Within DD-RSH-CAM, RbCdAlBr6 (space group P312) is found to have a theoretical minimum direct band gap of 6.276 eV. TiAl (space group No. 123) (with the lattice vectors of MnAl) was studied in LDA (remark: without LO-TO splitting), where its maximum zone-center phonon frequency (no LO-TO splitting) equals 460 cm-1. Within HSE06, HfMoS3Te (space group P3m1) (+1.6% biaxial strain in the (0001) plane, other dimensions held) is found to have an average DOS within approximately ±0.2 eV of the Fermi level of 0.238 states/eV per atom. Zr4Si3GeTe2Se2 (space group Fmm2) was studied in MACE-MPA-0 (machine-learned potential) (remark: doubtful: it relaxed to a cell whose proportions differ from the given one's by over 8%), where its volume per atom equals 20.0 Å³ per atom. Within r2SCAN, RbPdO6Br (space group P312) (on the lattice of CsPdO6Br) is found to have a lowest q = 0 optical phonon frequency ν_opt (minus sign if imaginary) of 47.57 cm-1, a ⟨ε∞⟩ of 4.258 and a direction-averaged n(0) of 2.063. Ca2MoO5 (space group C2) (at 6 GPa) was studied in LDA+U, where its theoretical minimum direct band gap equals 3.400 eV. Within rev-vdW-DF2, B2 RuAl (space group Pm-3m) (-2.4% uniaxial strain along [001]) is found to have a theoretical band gap Eg of 0.00 eV. In the lab, unstrained RuAl (Pm-3m) shows a band gap of 0 eV (metallic, no gap). Within vdW-DF3-opt2, RbTaSBr4 (space group C2) is found to have a volume per atom of 30.2 Å³ per atom. CsHgBiF6 (space group P312) was studied in PBEsol, where its theoretical minimum direct band gap equals 3.431 eV. CsKAgSb (space group No. 40) was studied in PBEsol, where its elastic Debye temperature θD equals 119.9 K. Within r2SCAN, MgCd2S2Te (space group No. 156) is found to have a directional harmonic mean hole mass ⟨1/mh*⟩⁻¹ of 0.318 m₀. Within PBEsol, YAgSeTe (space group No. 166) is found to have a directional harmonic mean hole mass ⟨1/mh*⟩⁻¹ of 0.629 m₀. Within r2SCAN+SOC, La3SbBiAs (space group C2/c) (remark: doubtful: it includes the strain energy of another functional's geometry) is found to have an energy relative to the composition-weighted average of La3SbAs2 and La3SbBi2 in their Immm forms of 15.25 meV atom⁻¹. Ag4LiI5 (space group R-3m) (on the lattice of Na4LiI5) was studied in r2SCAN, where its lowest q = 0 optical phonon frequency ν_opt (minus sign if imaginary) equals -59.21 cm-1, its ⟨ε∞⟩ equals 5.241 and its direction-averaged n(0) equals 2.289. Within optB88-vdW, 2H-WS2 (space group No. 194) (+4.5% shear, axes [0001] and [1-100]) (remark: without LO-TO splitting) is found to have a maximum zone-center phonon frequency (no LO-TO splitting) of 431 cm-1. Experiment gives WS2 (P63/mmc) a highest zone-centre phonon of 438 cm⁻¹ (at 300 K, by infrared reflectance, on a pressed pellet). TiNb3C4 (space group Pm-3m) was studied in r2SCAN+SOC, where its theoretical band gap Eg equals 0.00 eV.